DFT results

[r2SCAN meta-GGA] tetragonal Cr7Al (I4/mmm): Poisson's ratio (Voigt–Reuss–Hill average) = 0.294, aggregate compressional wave velocity VP = 7.636 km/s, aggregate shear-wave velocity VS = 4.128 km/s, θD from elastic constants = 605.2 K
[r2SCAN meta-GGA] Heusler TiFe2Sn: Poisson's ratio (Voigt–Reuss–Hill average) = 0.243, aggregate compressional wave velocity VP = 6.603 km/s, aggregate shear-wave velocity VS = 3.849 km/s, θD from elastic constants = 534.2 K
[r2SCAN meta-GGA] Y4NO3 (Pm-3m): Poisson's ratio (Voigt–Reuss–Hill average) = 0.237, aggregate compressional wave velocity VP = 7.030 km/s, aggregate shear-wave velocity VS = 4.126 km/s, θD from elastic constants = 565.4 K
[GGA-PBEsol] cubic NbRh3B (Pm-3m): Poisson's ratio (Voigt–Reuss–Hill average) = 0.378, aggregate compressional wave velocity VP = 5.834 km/s, aggregate shear-wave velocity VS = 2.583 km/s, θD from elastic constants = 366.2 K
[DFT-LDA] cubic lithium nitride (Pm-3m): Poisson's ratio (Voigt–Reuss–Hill average) = 0.261, aggregate compressional wave velocity VP = 8.856 km/s, aggregate shear-wave velocity VS = 5.037 km/s, θD from elastic constants = 690.9 K [measured: Li3N (alpha, hexagonal, P6/mmm): Debye temperature 670 K (single crystal, calorimetric, heat-pulse relaxation calorimetry)]
[HSE06 hybrid DFT] cubic Ag3TlZrS4 (P-43m): Poisson's ratio (Voigt–Reuss–Hill average) = 0.391, aggregate compressional wave velocity VP = 2.946 km/s, aggregate shear-wave velocity VS = 1.248 km/s, θD from elastic constants = 138.4 K
[GGA-PBEsol] cubic K2ScRuO6 (Fm-3m): Poisson's ratio (Voigt–Reuss–Hill average) = 0.252, aggregate compressional wave velocity VP = 7.758 km/s, aggregate shear-wave velocity VS = 4.466 km/s, θD from elastic constants = 637.5 K
[GGA-PBEsol] cubic Ba3InO (Pm-3m): Poisson's ratio (Voigt–Reuss–Hill average) = 0.293, aggregate compressional wave velocity VP = 3.249 km/s, aggregate shear-wave velocity VS = 1.758 km/s, θD from elastic constants = 184.4 K
[r2SCAN meta-GGA] cubic strontium molybdate(IV) (Pm-3m): Poisson's ratio (Voigt–Reuss–Hill average) = 0.304, aggregate compressional wave velocity VP = 7.245 km/s, aggregate shear-wave velocity VS = 3.845 km/s, θD from elastic constants = 550.8 K [measured: Debye temperature 510 K (polycrystal, 89% dense, from elastic constants, ultrasonic pulse-echo sound speeds)]
[GGA-PBEsol] cubic TiCu4Cd (F-43m): Poisson's ratio (Voigt–Reuss–Hill average) = 0.294, aggregate compressional wave velocity VP = 5.296 km/s, aggregate shear-wave velocity VS = 2.860 km/s, θD from elastic constants = 400.9 K
[GGA-PBEsol] Na2ScRuO6 (Fm-3m): Poisson's ratio (Voigt–Reuss–Hill average) = 0.293, aggregate compressional wave velocity VP = 7.786 km/s, aggregate shear-wave velocity VS = 4.212 km/s, θD from elastic constants = 612.1 K
[GGA-PBEsol] cubic PbIn2O4 (Fd-3m): Poisson's ratio (Voigt–Reuss–Hill average) = 0.407, aggregate compressional wave velocity VP = 4.526 km/s, aggregate shear-wave velocity VS = 1.792 km/s, θD from elastic constants = 244.6 K, directionally averaged hole effective mass (harmonic mean) = 1.319 m_0